Simulation summary

1. monoclinic TlIn2AlS4 (C2/c, #15): hybrid DFT (HSE06) computed VBM–CBM gap 2.18 eV
2. Li2BeO2 (Ibam): GW (G0W0 from r2SCAN) computed VBM–CBM gap 9.14 eV
3. La2SnOS4 (Pbam): r2SCAN+rVV10 computed VBM–CBM gap 1.23 eV
4. Ga7AlP8 (F-43m): hybrid DFT (HSE06) computed VBM–CBM gap 2.25 eV
5. trigonal Zr7Pb3C4H4 (P-3m1, #164): DFT (PBEsol) computed VBM–CBM gap 0.00 eV
6. monoclinic BaCoS2 (P21/m, #11): hybrid DFT (HSE06) computed VBM–CBM gap 2.13 eV
7. rhombohedral Tl2SrTe2 (R-3m, #166): hybrid DFT (HSE06) computed VBM–CBM gap 1.48 eV
8. triclinic Li2CaMgAl2N4 (P-1, #2): hybrid DFT (HSE06) computed VBM–CBM gap 4.26 eV
9. ThTe3O8 (Ia-3): hybrid DFT (HSE06) computed VBM–CBM gap 5.33 eV
10. orthorhombic Rb3Zr2I7 (Amm2, #38): hybrid DFT (HSE06) computed VBM–CBM gap 0.71 eV
11. orthorhombic ZnTiRuO6 (Cmmm, #65): DFT (r2SCAN) computed VBM–CBM gap 0.13 eV
12. ZrTaSi2PS (P4/nmm): DFT (r2SCAN) computed VBM–CBM gap 0.00 eV
13. orthorhombic RbPbCl3 (Pnma, #62): hybrid DFT (HSE06) computed VBM–CBM gap 3.41 eV
14. tetragonal Ga2Zr7N7 (P4/nmm, #129): DFT (LDA) computed VBM–CBM gap 0.00 eV
15. Al4W3N8 (P63/mmc): DFT (r2SCAN) computed VBM–CBM gap 0.00 eV
16. tetragonal CrIrWO6 (P42nm, #102): r2SCAN+U computed VBM–CBM gap 0.63 eV
17. orthorhombic Ag2SnCl4 (Fmm2, #42): r2SCAN+rVV10 computed VBM–CBM gap 2.01 eV
18. cubic PtSbPo (P213, #198): DFT (r2SCAN) computed VBM–CBM gap 0.00 eV
19. triclinic Li6CdGe3Te2Se4S4 (P1, #1): hybrid DFT (HSE06) computed VBM–CBM gap 2.12 eV
20. rhombohedral NaScTe2 (R-3m, #166): hybrid DFT (HSE06) computed VBM–CBM gap 1.41 eV [experiment: band gap = 1.2 eV (powder, optical absorption)]
21. orthorhombic Er2RhSi2B (Fddd, #70): r2SCAN+rVV10 (remark: 4f levels left out) computed VBM–CBM gap 0.00 eV
22. cubic ordered ScAs0.5P0.5 (Fd-3m, #227): DFT (r2SCAN) computed VBM–CBM gap 0.00 eV
23. tetragonal ordered Cd0.25Zn0.75SnN2 (P-4, #81): r2SCAN+rVV10 computed VBM–CBM gap 0.24 eV
24. tetragonal Li2PoO4 (P4122, #91): DFT (r2SCAN) computed VBM–CBM gap 1.55 eV
25. monoclinic TlGa2(BO3)3 (Cc, #9): DD-r2SCANH with spin-orbit coupling computed VBM–CBM gap 5.39 eV
26. orthorhombic TlAuS2 (Cmcm, #63): hybrid DFT (HSE06) computed VBM–CBM gap 1.22 eV
27. monoclinic Ni2AlGe (P21, #4): DFT (r2SCAN) computed VBM–CBM gap 0.00 eV
28. La2AlP3 (Pnma): hybrid DFT (HSE06) computed VBM–CBM gap 0.21 eV
29. Hf4Sb2Te3S8 (P3): hybrid DFT (HSE06) computed VBM–CBM gap 0.51 eV
30. orthorhombic Sr4SiTeSe (Pnma, #62): hybrid DFT (HSE06) computed VBM–CBM gap 0.90 eV
31. rhombohedral PbMg8Si7F48 (R-3, #148): DFT (r2SCAN) computed VBM–CBM gap 4.89 eV
32. orthorhombic SrCu10MnSb4S13 (Fmm2, #42): hybrid DFT (HSE06) computed VBM–CBM gap 1.65 eV